{"compound": "Hf2TaN2", "space_group": "R3m", "method": "PET-MAD-S 1.6 (machine-learned potential)", "volume [Å³ per atom]": 13.3}
{"compound": "Cd5ZnS4Se2", "space_group": "Cm", "method": "Stillinger-Weber (force field)", "volume [Å³ per atom]": 24.9}
{"compound": "CuGa3Sb2Se2", "space_group": "P-4m2", "method": "PET-OMat-S (machine-learned potential)", "volume [Å³ per atom]": 26.2}
{"compound": "1T-palladium diselenide", "system": "at 15 GPa", "method": "r2SCAN", "volume [Å³ per atom]": 17.3, "experiment": "PdSe2 (Pbca) at ambient pressure: volume = 21.20 Å³/atom (diffraction)"}
{"compound": "VRh7", "space_group": "Fm-3m", "method": "HSE06", "volume [Å³ per atom]": 13.4}
{"compound": "Pd7Cu", "space_group": "Fm-3m", "method": "WC", "volume [Å³ per atom]": 14.3}
{"compound": "Be2TeSe", "space_group": "Cmmm", "method": "r2SCAN", "volume [Å³ per atom]": 20.8}
{"compound": "Na3CrH6", "space_group": "R-3", "method": "PET-OMat-S (machine-learned potential)", "volume [Å³ per atom]": 11.5}
{"compound": "CsOsF6 (cesium hexafluoroosmate(V))", "space_group": "R-3m", "method": "r2SCAN", "volume [Å³ per atom]": 18.6}
{"compound": "WRu3C4", "space_group": "R3m", "method": "optB88-vdW", "volume [Å³ per atom]": 11.9}
{"compound": "hcp Ag", "space_group": "P63/mmc", "system": "-2% biaxial strain in the (11-20) plane", "method": "LDA", "volume [Å³ per atom]": 16.0, "experiment": "unstrained Ag (P63/mmc): volume = 17.81 Å³/atom (diffraction)"}
{"compound": "Y2TeS", "space_group": "R3m", "method": "PET-OMat-S (machine-learned potential)", "volume [Å³ per atom]": 25.0}